{"compound": "glaserite K1.5Na0.5SO4", "system": "at 10 GPa", "method": "DFT (PBEsol)", "lattice constant a [Å]": 5.329, "c-axis lattice parameter [Å]": 6.912, "mass density [g/cm³]": 3.247, "average nearest-neighbor distance [Å]": 1.748, "d_min(K–first shell) [Å]": 2.440, "longest K bond length in the first coordination shell [Å]": 2.652, "experiment": "K1.5Na0.5SO4 (P-3m1) at ambient pressure: a = 5.635, c = 7.254 Å (single crystal, 90 K, single-crystal X-ray diffraction); K1.5Na0.5SO4 (aphthitalite, P-3m1) at ambient pressure: density = 2.69 g/cm³"}
{"compound": "K2Na2OI2", "space_group": "I4/mmm", "method": "r2SCAN meta-GGA", "lattice constant a [Å]": 5.268, "c-axis lattice parameter [Å]": 15.59, "mass density [g/cm³]": 3.026, "average nearest-neighbor distance [Å]": 2.597, "d_min(Na–first shell) [Å]": 2.220, "longest Na bond length in the first coordination shell [Å]": 2.220}
{"compound": "Heusler VMn2Al", "method": "DFT (PBE)", "remark": "doubtful", "lattice constant a [Å]": 5.812, "mass density [g/cm³]": 6.353, "average nearest-neighbor distance [Å]": 2.517, "experiment": "a = 5.897 Å"}
{"compound": "TmNi3Al2", "space_group": "P6/mmm", "method": "DFT (PBE)", "lattice constant a [Å]": 8.855, "c-axis lattice parameter [Å]": 3.910}
{"compound": "Si4CGe3", "space_group": "Amm2", "system": "-0.5% uniaxial strain along [010]", "method": "DFT (PBEsol)", "lattice constant a [Å]": 3.685, "b [Å]": 7.480, "c-axis lattice parameter [Å]": 10.59, "mass density [g/cm³]": 3.896, "average nearest-neighbor distance [Å]": 2.200, "d_min(C–first shell) [Å]": 2.092}
{"compound": "Pt3PdGeSi3", "space_group": "Pm", "system": "+1% uniaxial strain along [100]", "method": "DFT-LDA", "lattice constant a [Å]": 5.626, "b [Å]": 3.560, "c-axis lattice parameter [Å]": 5.955, "mass density [g/cm³]": 11.81, "average nearest-neighbor distance [Å]": 2.426, "d_min(Pt–first shell) [Å]": 2.402}
{"compound": "Cd3SSeTe", "space_group": "Cm", "method": "DFT (PBE)", "lattice constant a [Å]": 22.99, "b [Å]": 4.416, "c-axis lattice parameter [Å]": 7.653, "mass density [g/cm³]": 5.219, "average nearest-neighbor distance [Å]": 2.648, "conventional unit cell angle β [deg]": 109.4}
{"compound": "ordered Ba0.5Ca0.5HfO3", "space_group": "Pm", "system": "+2.25% uniaxial strain along [010]", "method": "DFT (PBEsol)", "lattice constant a [Å]": 4.137, "b [Å]": 5.949, "c-axis lattice parameter [Å]": 5.780, "mass density [g/cm³]": 7.358, "average nearest-neighbor distance [Å]": 2.151, "d_min(Ba–first shell) [Å]": 2.823}
{"compound": "VSn3S4Se4", "space_group": "P-3m1", "system": "-3% uniaxial strain along [1-100]", "method": "PBE+D3(BJ)", "lattice constant a [Å]": 3.582, "c-axis lattice parameter [Å]": 23.48, "mass density [g/cm³]": 5.315, "average nearest-neighbor distance [Å]": 2.557, "d_min(S–first shell) [Å]": 2.543, "longest S bond length in the first coordination shell [Å]": 2.582}
{"compound": "HfTi2NbSi8", "space_group": "Amm2", "method": "DFT (PBEsol)", "lattice constant a [Å]": 7.178, "b [Å]": 3.548, "c-axis lattice parameter [Å]": 13.74, "mass density [g/cm³]": 5.616, "average nearest-neighbor distance [Å]": 2.509}
{"compound": "ordered Si0.5Sn0.5", "space_group": "Fm-3m", "method": "DFT (PBE)", "lattice constant a [Å]": 5.653, "mass density [g/cm³]": 5.397, "average nearest-neighbor distance [Å]": 2.827, "d_min(Si–first shell) [Å]": 2.827, "longest Si bond length in the first coordination shell [Å]": 2.827}
{"compound": "W3GeSi5", "space_group": "Imm2", "method": "DFT (PBE)", "lattice constant a [Å]": 3.249, "b [Å]": 9.758, "c-axis lattice parameter [Å]": 7.931, "mass density [g/cm³]": 10.10, "average nearest-neighbor distance [Å]": 2.604, "d_min(Ge–first shell) [Å]": 2.650}
{"compound": "aluminum nitride (AlN)", "system": "at 12 GPa", "method": "DFT (PBE)", "lattice constant a [Å]": 3.078, "c-axis lattice parameter [Å]": 4.919, "mass density [g/cm³]": 3.372, "average nearest-neighbor distance [Å]": 1.869, "d_min(Al–first shell) [Å]": 1.869, "longest Al bond length in the first coordination shell [Å]": 1.881, "experiment": "AlN (P63mc) at ambient pressure: a = 3.111, c = 4.978 Å; AlN (wurtzite, P63mc) at ambient pressure: density = 3.2 g/cm³ (technical-grade ceramic, approximate guide value)"}
{"compound": "SrSnN2", "space_group": "P4/nmm", "method": "DFT (PBE)", "lattice constant a [Å]": 4.017, "c-axis lattice parameter [Å]": 8.491, "mass density [g/cm³]": 5.679, "average nearest-neighbor distance [Å]": 2.192}
{"compound": "NbMnN", "space_group": "I41md", "system": "-1% biaxial strain in the (001) plane", "method": "DFT (PBEsol)", "lattice constant a [Å]": 4.095, "c-axis lattice parameter [Å]": 8.062, "mass density [g/cm³]": 7.954, "average nearest-neighbor distance [Å]": 2.002, "d_min(Nb–first shell) [Å]": 2.051, "longest Nb bond length in the first coordination shell [Å]": 2.146}
{"compound": "HfWN2", "space_group": "P-6", "system": "+1.6% biaxial strain in the (0001) plane", "method": "DFT (PBE)", "lattice constant a [Å]": 5.338, "c-axis lattice parameter [Å]": 5.811, "mass density [g/cm³]": 13.56, "average nearest-neighbor distance [Å]": 2.120, "d_min(W–first shell) [Å]": 2.037, "longest W bond length in the first coordination shell [Å]": 2.171}